Computed values

Compound  Space group  Case  Theory  Remark  Result  expt.
NbP  P6₃mc  -  PW91  doubtful  DOS within ~0.2 eV of E_F 0.425 states/eV per atom  -
MoNbTi₂S₈  C2/m  -  DFT (PBEsol)  -  atomic volume 18.0 Å³/atom  -
hexagonal close-packed Pd  -  -  DFT-LDA  -  DOS within ~0.2 eV of E_F 2.253 states/eV per atom; average electron speed at the Fermi level 2.578 10⁵ m/s  -
NiSe  P4₂/mmc  uniaxially strained by +1.5% along [001]  PET-OMat-S (machine-learned potential)  -  minimum optical phonon frequency ω_min at the Γ point (imaginary modes negative) 125.6 cm-1  -
CaCsI₂Br  Pmmm  -1% (001) biaxial strain  HSE06@PBE  -  calculated energy gap 4.84 eV  -
wurtzite InP  -  biaxially strained by -3% in the (11-20) plane, cell otherwise fixed  PBE+D3  -  m_h* (harmonic average over directions) 0.204 m_0  InP (P63mc): hole mass = 0.25 m_e (nanostructure, in the basal plane, magneto-photoluminescence up to 29 T)
TlNiTi  P-62m  -  optB86b-vdW  -  magnetization M 0.14 Bohr magnetons per atom  -
Zn2PBr  -  sheet, -1.5% uniaxial strain along a shortest lattice vector  r2SCAN+D3(BJ)  -  strain energy E_s 1.462 meV per atom; 2D uniaxial stress σ (positive in tension) -0.906 N/m  -
PbBa₂O₄  Pbam  -  DFT (PBEsol)  -  average electron effective mass 0.42 m_0  -
tetragonal perovskite RuSrO₃  I4/mcm  -  RPBE  -  DOS within ~0.2 eV of E_F 0.415 states/eV per atom; near-E_F spin polarization -38.43 %; largest local spin magnetic moment μ_spin 1.304 μ_B  RuSrO3 (Pnma): ordered moment = 1.4 μB (for Ru, neutron powder diffraction)
AgIn₂Au₃  C2/m  external pressure of 4 GPa  r2SCAN meta-GGA  -  DOS within ~0.2 eV of E_F 0.263 states/eV per atom  -
Ga₂InScO₆  R3  -  DFT (PBEsol)  doubtful  m_h* (harmonic average over directions) 1.964 m_0  -
MgPd  Pm-3m  in the PdAl lattice  r2SCAN meta-GGA  -  DOS within ~0.2 eV of E_F 0.411 states/eV per atom; average electron speed at the Fermi level 8.160 10⁵ m/s  -
NaAg2SbS4  I-42m  -  SevenNet-l3i5 (machine-learned potential)  -  formation energy -0.35 eV atom⁻¹  -
PbTiO3  Amm2  -  GW (G0W0@PBE)  -  calculated energy gap 3.94 eV  -
ReMo₂S₆  P3m1  -3% (0001) biaxial strain  PBE+D3(BJ)  -  lattice constant a 3.064 angstrom; c 18.34 angstrom; ρ 6.353 g/cm3; average nearest-neighbor distance 2.389 angstrom; distance from rhenium to the closest atom in its first coordination shell 2.399 angstrom; distance from Re to its farthest first-shell neighbor 2.412 angstrom  -
PbSnCS  P3m1  -  DFT-LDA  without LO-TO splitting  highest-frequency Γ mode without LO–TO splitting 660 cm-1  -
FeCr₅Se₃Te₃  P3m1  -1% (0001) biaxial strain  PET-OMat-S (machine-learned potential)  -  atomic volume 20.6 Å³/atom  -
CuSrP  P6₃/mmc  -  DFT-LDA  -  DOS within ~0.2 eV of E_F 0.126 states/eV per atom  -
GeCSe₄  Cc  -  DFT (PBE)  -  calculated energy gap 1.20 eV  -
wurtzite ZnSe  -  -  DFT (PBE)  without LO-TO splitting  highest-frequency Γ mode without LO–TO splitting 202 cm-1  ZnSe (zinc blende, F-43m): highest zone-centre phonon = 205 cm⁻¹ (powder, 300 K, Raman scattering)
SnCuGd  P6₃mc  -  DFT (PBE)  -  magnetization M 2.35 Bohr magnetons per atom  -
Pb2TiMnO6  P4/mmm  -  DFT-LDA  -  DOS within ~0.2 eV of E_F 0.160 states/eV per atom; near-E_F spin polarization 83.94 %; largest local spin magnetic moment μ_spin 2.546 μ_B  -
SrSnO2  Cmc21  -  rVV10  -  calculated energy gap 0.99 eV  -